PBEsol+DMFT run on orthorhombic MnFeAl in #42 finished: calculated band gap = 0.0 eV
PET-OMAD-S (machine-learned potential) run on BaMgTe2 in P4/mmm (remark: doubtful: the cell and its end members may not have kept one structure) finished: energy of mixing ΔE_mix (reference states: BaTe and MgTe, both in space group Fm-3m) = 223.1 meV atom⁻¹
DFT (LDA) run on NbO in Pm-3m finished: volume = 12 Å3/atom; vs lab value: volume = 12.44 Å³/atom (diffraction)
DFT (PBEsol) run on orthorhombic In3P2As in #21 (remark: doubtful: the gap is so narrow that the bands may be inverted) finished: electron band mass = 0.02 m0
DFT (r2SCAN) run on orthorhombic Ru2CuNi in #25 finished: ρ = 10.86 g cm⁻³, average nearest-neighbor distance = 2.528 Å, lattice parameter a = 2.658 Å, cell parameter along the b axis = 3.636 Å, c lattice constant = 5.131 Å, mean Cu-site bond distance (CN = 12) = 2.596 Å
PET-OMat-S+D3(BJ) (machine-learned potential) run on rhombohedral BaZnAsI in #166 finished: c44 = 9.34 GPa, Poisson's ratio (Voigt–Reuss–Hill average) = 0.275
PBE0 run on hexagonal barium dibromide, +3% uniaxial strain along [1-100] finished: calculated smallest valence-to-conduction band gap at the same k-point = 5.604 eV
DFT (r2SCAN) run on Cs2Mg2SnTe4 in C2/m finished: formation energy per atom = -1.0 eV atom⁻¹
DFT (r2SCAN) run on Mg3Rh2Cu in P4/mmm finished: formation energy per atom = -0.4 eV atom⁻¹
DFT (PBEsol) run on K2ScSbTe3S in Pm, +2.4% uniaxial strain along [001] finished: static dielectric constant = 22
TM run on rhombohedral Sc2Sb2S3Te3 in #166 (remark: doubtful: it includes the strain energy of another functional's geometry) finished: formation energy per atom = -1.0 eV atom⁻¹
PET-OMat-S+D3(BJ) (machine-learned potential) run on rhombohedral Cs5CuSb2 in #166 finished: formation energy per atom = -0.3 eV atom⁻¹
rMS-RPBEl run on monoclinic As4Se3Te3 in #8, -1% biaxial strain in the (100) plane finished: calculated band gap = 0.5 eV; vs lab value: unstrained As2Se1.5Te1.5 (alloy, amorphous): optical gap = 0.94 eV (optical absorption edge)
PET-OMAD-S (machine-learned potential) run on hexagonal BaCdSn in #194 (remark: without LO-TO splitting) finished: highest optical phonon frequency at Γ = 151 cm-1
rVV10 run on triclinic HHgCl3 in #2, at 3 GPa finished: calculated band gap = 2.0 eV
DFT (PBEsol) run on tetragonal Fe2Pd3Zn in #123 finished: volume = 13 Å3/atom
RPA@r2SCAN run on cubic ScIr2In in #225 finished: formation energy per atom = -0.7 eV atom⁻¹
MGGAC run on orthorhombic Li3TlI4 in #65 finished: calculated band gap = 3.3 eV
hybrid DFT (HSE06) run on KVOBr3Cl in P1, +1.5% biaxial strain in the (001) plane finished: calculated band gap = 2.0 eV
EAM (force field) run on tetragonal PtPd2Cu in #123 finished: bulk modulus K = 215 GPa
r2SCAN0 run on orthorhombic YO2 in #38 finished: calculated band gap = 5.5 eV
MS0 run on TiNb2Cr in P4/mmm finished: calculated band gap = 0.0 eV
r2SCAN+D3(BJ) run on PtNiO4 in C2/m finished: mean O-site bond distance (CN = 3) = 1.948 Å
DFT (r2SCAN) run on Cu2MoBr6 in R-3 finished: DOS within ~0.2 eV of E_F = 0.568 states/eV per atom, spin polarization near the Fermi level = 98.70 %, largest atomic spin magnetic moment = 1.992 μB
SevenNet-l3i5 (machine-learned potential) run on hexagonal VNiC in #189 (remark: doubtful: it relaxed to a cell whose proportions differ from the given one's by over 8%; without LO-TO splitting) finished: highest optical phonon frequency at Γ = 439 cm-1
DFT (PBEsol) run on tetragonal AgGa4AlS8 in #111 finished: lowest optical phonon frequency at Γ (imaginary shown as negative) = 50.29 cm-1, average ε_∞ = 6.377, long-wavelength index of refraction (isotropic average) = 2.525
DFT (PBEsol) run on orthorhombic NbWVC3 in #38 finished: DOS within ~0.2 eV of E_F = 0.714 states/eV per atom, Hill-averaged shear modulus G_H = 162.5 GPa, VRH Young's modulus = 417.6 GPa, Drude plasma energy ħω_p averaged over directions = 4.208 eV, direction-averaged ρλ = 9.034 10⁻¹⁶ Ω m², Poisson's ratio (Voigt–Reuss–Hill average) = 0.284
OFR2 run on L12 TaCo3 in Pm-3m finished: DOS within ~0.2 eV of E_F = 0.787 states/eV per atom, mean Fermi speed = 2.843 10⁵ m/s
MACE-MPA-0 (machine-learned potential) run on monoclinic Ba2LaNbO6 in #12 finished: formation energy per atom = -3.1 eV atom⁻¹
PET-OMAD-S (machine-learned potential) run on Ti6PdSn in Pm-3 finished: formation energy per atom = -0.3 eV atom⁻¹
LAK run on hexagonal IrRh in #187 finished: volume = 15 Å3/atom
DFT (PBEsol) run on rhombohedral Ga5N2As2Sb in #160, +2% biaxial strain in the (0001) plane, other dimensions held finished: E_strain = 8.015 meV atom⁻¹, average in-plane stress (tensile positive) = 3.271 GPa